DFT results

Calculations on WZrSe4 (P3m1) with rev-vdW-DF2 yield a density of states within about 0.2 eV of the Fermi level of 0.348 states/eV per atom. With PET-OMAD-S (machine-learned potential), we obtain for hcp Rh (P6_3/mmc) a volume of 13.5 Å³ per atom. When Rh (Fm-3m) is measured, the volume is 13.75 Å³/atom (diffraction). With PET-OMAD-S (machine-learned potential), we obtain for Ta4BC (P4/mcc) a formation energy of -0.40 eV per atom. Calculations on spinel Ni2GeO4 (+0.8% (001) biaxial strain) with PET-OMat-S (machine-learned potential) yield a volume of 10.3 Å³ per atom. With PBEsol, we obtain for Co5Ni (P2/m) (+1.5% (001) biaxial strain) (remark: doubtful) an energy relative to the unstrained cell of 7.023 meV/atom. With SevenNet-0 (machine-learned potential), we obtain for TiSiO4 (P2) a volume of 17.0 Å³ per atom. With PBE, we obtain for CoPt3AgCd3 (P4mm) a density of states within about 0.2 eV of the Fermi level of 0.686 states/eV per atom, a spin polarisation near the Fermi level of -50.17 % and a largest spin moment on one atom of 1.659 μB. With HSEsol, we obtain for MoReTe4 (P-6m2) a largest spin moment on one atom of 0.939 μB. Calculations on K2ZrMoO6 (P4/mmm) with PBEsol yield a formation energy of -2.45 eV per atom. Calculations on ScBN2 (P3m1) with PET-OMAD-S (machine-learned potential) yield a formation energy of -0.84 eV per atom. With PBE, we obtain for NbTi3O8 (Pmm2) a volume of 17.8 Å³ per atom. Calculations on ordered PbS0.25Se0.25Te0.5 (Pm) with rev-vdW-DF2 yield a formation energy of -0.48 eV per atom. Calculations on ordered In0.25Ga0.75Te0.375Se0.625 (P3m1) (pressurized to 1 GPa) with PBE+D3(BJ) yield a volume of 26.8 Å³ per atom. With PBE, we obtain for HfVSi2 (Pmmm) a density of 7.728 g/cm³, a mean distance to the nearest neighbour of 2.632 Å, a lattice constant a of 3.595 Å, a lattice constant b of 3.845 Å, a lattice constant c of 4.440 Å and a mean distance from the Hf site to its 12 nearest neighbours of 2.808 Å. With PBE, we obtain for SrTiO3 (P6_3/mmc) a volume of 12.6 Å³ per atom. Experiment gives SrTiO3 (Pm-3m) a volume of 11.91 Å³/atom (diffraction). Calculations on PtGe3SSe3 (R3m) with PBEsol yield a density of states within about 0.2 eV of the Fermi level of 0.645 states/eV per atom. With PBE+D3(BJ), we obtain for ZrGeTe (P4/nmm) (remark: without LO-TO splitting) a highest zone-center phonon frequency of 245 cm⁻¹. With LDA, we obtain for Fe2MnPd3Ni2 (Pmmm) (remark: not the ground state) a density of states within about 0.2 eV of the Fermi level of 1.143 states/eV per atom, a spin polarisation near the Fermi level of -1.35 % and a largest spin moment on one atom of 2.577 μB. With PBE, we obtain for HfNbSnO6 (Imm2) a density of 8.123 g/cm³, a mean distance to the nearest neighbour of 2.167 Å, a lattice constant a of 3.597 Å, a lattice constant b of 5.128 Å, a lattice constant c of 10.77 Å and a mean distance from the Sn site to its 8 nearest neighbours of 2.251 Å. Calculations on ZrWO5 (I4mm) with HSE06@PBE yield a theoretical band gap of 3.16 eV. Calculations on Nb5Mn5Si6 (P31m) with PBE yield a density of states within about 0.4 eV of the Fermi level of 0.797 states/eV per atom, a spin polarisation near the Fermi level of -6.56 % and a largest spin moment on one atom of 2.682 μB. Calculations on MnS (P6_3/mmc) (pressurized to 9 GPa) with PBE yield a lattice constant a of 3.271 Å, a lattice constant c of 5.665 Å, a density of 5.502 g/cm³, a mean distance to the nearest neighbour of 2.361 Å, a shortest distance from Mn to its first shell of neighbours of 2.361 Å and a longest distance from Mn to its first shell of neighbours of 2.361 Å. In the lab, MnS (alabandite, cubic, Fm-3m) at ambient pressure shows a density of 4.054 g/cm³ (298 K). Calculations on GaAlAsSb (P3m1) (-2% biaxial strain in the (0001) plane) with PBE+D4 yield a volume of 24.8 Å³ per atom. With PBE+D3, we obtain for AlCl3 (C2/m) (-0.75% (001) biaxial strain) a volume of 22.7 Å³ per atom. In experiments on unstrained AlCl3 (C2/m), the volume is 22.09 Å³/atom (diffraction).